DFT results

Calculations on tetragonal YC2 (ε_[110] = +2%, uniaxial) with DFT-r2SCAN yield a cell volume per atom of 14.1 Å3/atom. Experiment gives unstrained YC2 (I4/mmm) a volume of 13.95 Å³/atom (diffraction).
With DFT-r2SCAN, we obtain for ZnLa2PbO6 [R-3, No. 148] a cell volume per atom of 13.7 Å3/atom.
With DFT-PBEsol, we obtain for tetragonal Cr2B ((001) biaxial strain, ε = +1%) a cell volume per atom of 9.2 Å3/atom. In the lab, unstrained Cr2B (I4/mcm) shows a volume of 9.67 Å³/atom (diffraction).
With MACE-MPA-0 (machine-learned potential), we obtain for MgHgSn2As4 [I-4] a cell volume per atom of 29.1 Å3/atom.
Calculations on InB2N3 [P63/m, No. 176] (under 1 GPa) with rVV10 yield a cell volume per atom of 11.2 Å3/atom.
Calculations on Sc2S3 [Fddd, No. 70] (ε_[001] = +1.6%, uniaxial) with DFT-HSE06 yield a cell volume per atom of 21.5 Å3/atom.
With SevenNet-l3i5 (machine-learned potential), we obtain for Zr3AlO [Cmcm] (+1% biaxial strain in the (001) plane) a cell volume per atom of 18.1 Å3/atom.
Calculations on CuH [P63mc, No. 186] with SevenNet-l3i5+D3(BJ) (machine-learned potential) yield a cell volume per atom of 7.6 Å3/atom. Experimentally, CuH (P63mc) has a volume of 8.36 Å³/atom (diffraction).